{"formula": "GeSeSnTe", "case": "ultrathin sheet, uniaxially strained by -1.6% along a shortest lattice vector", "xc": "rev-vdW-DF2", "length of lattice vector a [Å]": 4.146, "b [Å]": 4.639, "average distance from each atom to its closest neighbor [Å]": 2.728, "height difference Δz between the highest and lowest atoms [Å]": 8.751, "shortest Sn–neighbor distance in the first coordination shell [Å]": 2.746, "distance from Sn to its farthest first-shell neighbor [Å]": 3.294}
{"formula": "monoclinic AgIn", "sg": "C2/m", "xc": "PBEsol", "length of lattice vector a [Å]": 5.079, "b [Å]": 3.488, "c-axis length [Å]": 4.847, "crystallographic density Dx [g/cm³]": 9.161, "average distance from each atom to its closest neighbor [Å]": 2.851, "conventional unit-cell parameter β [°]": 109.9}
{"formula": "orthorhombic CoNi3", "sg": "Cmmm", "case": "-1% isotropic strain within the (001) plane", "xc": "PBEsol", "length of lattice vector a [Å]": 4.844, "b [Å]": 6.890, "c-axis length [Å]": 2.456, "crystallographic density Dx [g/cm³]": 9.520, "average distance from each atom to its closest neighbor [Å]": 2.422, "shortest Co–neighbor distance in the first coordination shell [Å]": 2.422}
{"formula": "tetragonal GeSc2Te4", "sg": "I-4m2", "case": "at 3 gigapascals", "xc": "PBEsol", "length of lattice vector a [Å]": 5.730, "c-axis length [Å]": 11.33, "crystallographic density Dx [g/cm³]": 6.009, "average distance from each atom to its closest neighbor [Å]": 2.840, "mean bond length between the Sc site and its 6 nearest neighbours [Å]": 2.861}
{"formula": "monoclinic GeIrPdSi", "sg": "Pm", "xc": "LDA", "length of lattice vector a [Å]": 5.471, "b [Å]": 3.525, "c-axis length [Å]": 6.083, "crystallographic density Dx [g/cm³]": 11.30, "average distance from each atom to its closest neighbor [Å]": 2.420, "conventional unit-cell parameter β [°]": 90.10}
{"formula": "monoclinic IInMgTe2", "sg": "P2/m", "xc": "PBEsol", "length of lattice vector a [Å]": 4.406, "b [Å]": 4.152, "c-axis length [Å]": 8.940, "crystallographic density Dx [g/cm³]": 5.379, "average distance from each atom to its closest neighbor [Å]": 2.868, "conventional unit-cell parameter β [°]": 100.2}
{"formula": "cubic yttrium(III) oxide", "xc": "PBE", "length of lattice vector a [Å]": 10.66, "crystallographic density Dx [g/cm³]": 4.955, "average distance from each atom to its closest neighbor [Å]": 2.263, "minimum nearest-neighbour distance for Y [Å]": 2.260, "experiment": "a = 10.601 Å (diffraction), density = 5.01 g/cm³ (298 K)"}
{"formula": "orthorhombic ordered Ta0.25Nb0.75P", "sg": "Pmm2", "xc": "r2SCAN", "length of lattice vector a [Å]": 3.332, "b [Å]": 3.337, "c-axis length [Å]": 11.43, "crystallographic density Dx [g/cm³]": 7.628, "average distance from each atom to its closest neighbor [Å]": 2.534, "shortest Ta–neighbor distance in the first coordination shell [Å]": 2.529}
{"formula": "triclinic Ba3NbO9V2", "sg": "P1", "xc": "PBE+U", "length of lattice vector a [Å]": 5.811, "b [Å]": 5.817, "c-axis length [Å]": 14.34}
{"formula": "tetragonal CCa4I4", "sg": "I4/mmm", "xc": "r2SCAN", "length of lattice vector a [Å]": 5.422, "c-axis length [Å]": 18.26, "crystallographic density Dx [g/cm³]": 4.205, "average distance from each atom to its closest neighbor [Å]": 2.945, "shortest I–neighbor distance in the first coordination shell [Å]": 3.293, "distance from I to its farthest first-shell neighbor [Å]": 3.348}
{"formula": "orthorhombic ordered Ge1.5Si1.5N4", "sg": "Imm2", "case": "uniaxial strain ε = -3% along [100]", "xc": "PBE", "length of lattice vector a [Å]": 5.514, "b [Å]": 5.696, "c-axis length [Å]": 8.151, "crystallographic density Dx [g/cm³]": 5.373, "average distance from each atom to its closest neighbor [Å]": 1.856, "shortest Ge–neighbor distance in the first coordination shell [Å]": 1.850}
{"formula": "monoclinic CaHoO6V2", "sg": "Pc", "xc": "PBE+U", "length of lattice vector a [Å]": 5.344, "b [Å]": 5.582, "c-axis length [Å]": 9.262, "conventional unit-cell parameter β [°]": 124.4}